DFT results

rhombohedral YFe3 [R-3m], -2.4% biaxial strain parallel to (0001) by SevenNet-l3i5 (machine-learned potential) => elastic strain energy 8.568 meV/atom, mean in-plane stress (negative in compression) -3.796 GPa
tetragonal Nb4Pd3P8 [P-4m2], at 9 GPa by PBE => volume per atom 14.6 Å³/atom
SnGe3Te4 [Pm], -3% biaxial strain in the (001) plane by rev-vdW-DF2 => elastic strain energy 13.58 meV/atom, mean in-plane stress (negative in compression) -2.576 GPa
NbWS2Se2, sheet by PBEsol (remark: doubtful) => vacuum work function 5.45 eV
orthorhombic ordered Ba0.5Sr0.5Co2O4 [Imm2] by PBE+U => ΔEf -1.86 eV atom⁻¹
Si2GeSn [P3m1], +2.4% biaxial strain in the (11-20) plane, other dimensions held by r2SCAN => ⟨dNN⟩ 2.508 angstrom, shortest Sn nearest-neighbour distance 2.627 angstrom, distance from tin to the furthest atom in its first coordination sphere 2.739 angstrom
HfZrO4 [I-4m2] by PBE => conduction-band effective mass 0.64 m_e
tetragonal MnCuAl2 [P4/mmm] by PW91 => average DOS within approximately ±0.2 eV of the Fermi level 0.414 states/eV per atom, average band velocity magnitude at EF 4.582 10⁵ m/s, degree of spin polarisation around EF -4.40 %, maximum site-projected spin moment 2.184 μ_B
body-centered tetragonal zinc monoxide, (001)-plane biaxial strain: +1%, cell clamped out of plane by HSE06@PBE => computed energy gap 2.42 eV; vs experimental value: unstrained ZnO (phase not stated): band gap 3.4 eV (bulk, experimental value)
vanadium(IV) oxide(R), +1% [100] uniaxial strain by LDA => net magnetization 0.28 μB per atom
monoclinic Li4VO4F [Cc] by r2SCAN => maximum site-projected spin moment 0.000 μ_B
orthorhombic In4N3Sb [Pmm2] by LDA (remark: doubtful) => average DOS within approximately ±0.2 eV of the Fermi level 0.163 states/eV per atom
monoclinic ordered Cs1.5K0.5AgSb [Pm], -1.5% biaxial strain parallel to (001) by HSE06@PBE => computed Eg (direct) 1.641 eV
WSeTe, sheet, -0.5% biaxial strain in its plane by Stillinger-Weber (force field) => lowest optical phonon frequency at Γ (imaginary shown as negative) 130.9 1/cm
γ-indium(II) selenide [R3m], -2% [11-20] uniaxial strain by PET-MAD-S 1.6+D3(BJ) (machine-learned potential) => volume per atom 29.0 Å³/atom
FeSi-type cobalt monosilicide, -4.5% biaxial strain parallel to (001) by PET-OMat-S+D3(BJ) (machine-learned potential) => lowest optical phonon frequency at Γ (imaginary shown as negative) 195.6 1/cm
gamma-Nb4N3, (100)-plane biaxial strain: +3%, cell clamped out of plane by PET-OMat-S (machine-learned potential) => elastic strain energy 39.99 meV/atom, mean in-plane stress (negative in compression) 15.88 GPa
Li2CaSiO4 [P-3m1] by LDA => volume per atom 10.6 Å³/atom; vs experimental value: Li2CaSiO4 (I-42m): volume 10.33 Å³/atom (diffraction)
orthorhombic InAl2P3 [Cmc21] by PET-OMat-S (machine-learned potential) => Debye temperature derived from elastic moduli 418.8 K
rhombohedral ordered Sn0.5Ge0.5Pb6 [R3m] by PBE (remark: doubtful: it includes the strain energy of another functional's geometry) => ΔEf 0.27 eV atom⁻¹
rock salt carborundum [Fm-3m] by PET-OMAD-S (machine-learned potential) (remark: doubtful: it includes the strain energy of another functional's geometry) => ΔEf 0.39 eV atom⁻¹; vs experimental value: SiC (phase not stated): formation enthalpy -15 kcal/mol, or -0.325 eV/atom (298 K)
rhombohedral MnSe (manganese monoselenide) [R-3m] by PBEsol => hole conductivity effective mass (directional harmonic mean) 0.178 m_e, maximum site-projected spin moment 4.059 μ_B
NiTi austenite by LDA => ΔEf -0.38 eV atom⁻¹; vs experimental value: formation enthalpy -67 kJ/mol, or -0.347 eV/atom (B2)
rhombohedral Ti2N (dititanium nitride) [R-3m] by PBEsol => average DOS within approximately ±0.2 eV of the Fermi level 0.803 states/eV per atom, average band velocity magnitude at EF 3.014 10⁵ m/s, direction-averaged ωp 4.413 eV, ħω_p,ab 4.216 eV, ωp ∥ c 4.783 eV, product of resistivity and electron mean free path, averaged over directions 8.763 10⁻¹⁶ Ω m²